Simulation summary

| formula | space group | system | theory | result | observed |
|---|---|---|---|---|---|
| LuZnAsO | P4/nmm | - | PET-MAD-S 1.6 (machine-learned potential) | elastic constant C44 18.81 GPa; Poisson's ratio (Hill) 0.312; polycrystalline longitudinal sound velocity 3.941 km/s; polycrystalline shear wave velocity 2.061 km/s; θD from the mean sound velocity 269.6 K | - |
| In2SeMoO8 | Cmmm | - | HSE06 | enthalpy of formation -1.29 eV/atom | - |
| β-TaNO | P21/c | (010) biaxial strain, ε = +1.6% | PBEsol | atomic volume 10.8 A^3/atom | unstrained TaNO (P21/c): volume 10.76 Å³/atom (diffraction) |
| Si2Ge3C | Imm2 | +0.5% biaxial strain in the (001) plane | PBEsol | lowest Γ-point phonon frequency excluding acoustic modes (imaginary reported as negative) 90.04 cm⁻¹ | - |